First-principles data

crystal	space group	system	observed	method	remark	result
NbTaW$_{2}$Mo$_{4}$	R$\bar{3}$m, rhombohedral	-	-	DFT-PBE	doubtful: it includes the strain energy of another functional's geometry	formation energy per atom -0.1 eV atom⁻¹
beta-quartz SiO$_{2}$	-	+1% uniaxial strain along [0001]	-	DFT-PBE	-	elastic strain energy 0.414 meV atom⁻¹; uniaxial tensile stress (negative in compression) 1.014 GPa
Hg$_{5}$SSe$_{2}$Te$_{2}$	R3m, rhombohedral	-	-	DFT-PBEsol	-	volume per atom 30 Å³/atom
Sr$_{2}$AsNbO$_{6}$	P4/mmm, tetragonal	-	-	SevenNet-l3i5 (machine-learned potential)	-	formation energy per atom -2.3 eV atom⁻¹
HfPtSSe$_{3}$	-	nanosheet	-	DFT-r2SCAN	doubtful	IP 5.7 eV
Fe2P-type Ni$_{2}$P	-	-3.6% uniaxial strain along [0001], other dimensions held	-	DFT-PBE	doubtful	elastic strain energy 10.99 meV atom⁻¹
ordered W$_{0.25}$Mo$_{0.75}$N	P$\bar{6}$m2, hexagonal	-	-	SevenNet-0 (machine-learned potential)	-	c$_{44}$ 80.17 GPa; Poisson's ratio (Voigt–Reuss–Hill average) 0.366; aggregate compressional wave velocity V$_{P}$ 6.877 km/s; transverse wave speed c$_{T}$ in a polycrystalline solid 3.159 km/s; Θ$_{D}$ (elastic) 487.9 K
CuAlCl$_{4}$	P2/m, monoclinic	-	CuAlCl4 (P-42c): optical gap 4.3 eV (powder, diffuse reflectance edge)	HSEsol	-	calculated band-gap energy 3.5 eV
NbSnS$_{2}$	P6$_{3}$/mmc, hexagonal	at 6 GPa	-	rSCAN	-	DOS within ~0.2 eV of E$_{F}$ 0.288 states/eV per atom
GeSc$_{2}$Se$_{2}$Te$_{2}$	R3m, rhombohedral	+1% biaxial strain in the (0001) plane	-	rVV10	-	DOS within ~0.2 eV of E$_{F}$ 0.243 states/eV per atom; elastic strain energy 1.619 meV atom⁻¹; average in-plane normal stress (+ tensile, − compressive) 0.913 GPa
In3AlP2Sb2	R3m	+1% uniaxial strain along [11-20]	-	DFT-PBEsol	-	average Poisson strain -0.302 %
MgZnGe2O6	R3	-1% biaxial strain in the (0001) plane	-	HSE06@PBE	-	calculated band-gap energy 5.0 eV